Simulation summary

crystal, space group, system, experiment, method, result
WRe2, P-3m1, -, -, DFT (PBEsol), lattice constant a 2.770 Å; lattice constant c 13.59 Å
W3NbS8, #25, -, -, PBE+D3(BJ), lattice constant a 3.191 Å; lattice constant b 11.98 Å; lattice constant c 5.533 Å
roquesite (copper indium sulfide), -, "substitutional Pb on the Cu site (Pb_Cu), 1 out of 8", -, DFT (PBEsol), lattice constant a 5.566 Å; lattice constant c 11.23 Å; mean distance from the doped site to its 4 nearest neighbours 2.773 Å; change in volume per atom 5.122 %
sodium cuprate(III) (NaCuO2), #12, -, "a = 6.351, b = 2.747, c = 6.103 Å (powder, time-of-flight neutron diffraction, on the paper's own axes)", DFT (PBE), lattice constant a 6.649 Å; lattice constant b 2.780 Å; lattice constant c 6.129 Å